DFT results

compound, space group, experiment, theory, result
trilithium nitride (Li3N), P6/mmm, "a = 3.648, c = 3.875 Å (α)", BEEF-vdW, lattice parameter along the a axis 3.650 Å; c-axis lattice parameter 3.882 Å
aluminum trichloride (AlCl3), C2/m, "a = 5.914, b = 10.234, c = 6.148 Å (diffraction structure refinement, on the paper's own axes)", DFT (r2SCAN), lattice parameter along the a axis 5.958 Å; lattice parameter b 10.315 Å; c-axis lattice parameter 6.363 Å; β angle 107.57 degrees
double perovskite Cs2TlAgBr6, -, a = 11.08 Å, r2SCAN+D4, lattice parameter along the a axis 11.106 Å
beryllium hexaaluminate (BeAl6O10), P21/c, -, PBE+D3, lattice parameter along the a axis 8.953 Å; lattice parameter b 13.870 Å; c-axis lattice parameter 9.586 Å; β angle 90.03 degrees